Computed values

Calculations on Pd5Zr (space group Cmmm) with DFT (LDA) yield a volume of 15 Å³ per atom. With rMS-RPBEl, we obtain for AgYbSb (space group F-43m) a volume of 25 Å³ per atom. In experiments on AgYbSb (Pnma), the volume is 24.57 Å³/atom (diffraction). Calculations on ZnCd4S4Se (space group R3m) with DFT (LDA) yield a volume of 24 Å³ per atom. Calculations on HfS (hafnium monosulfide) (space group I41md) with DFT (PBEsol) yield a volume of 17 Å³ per atom.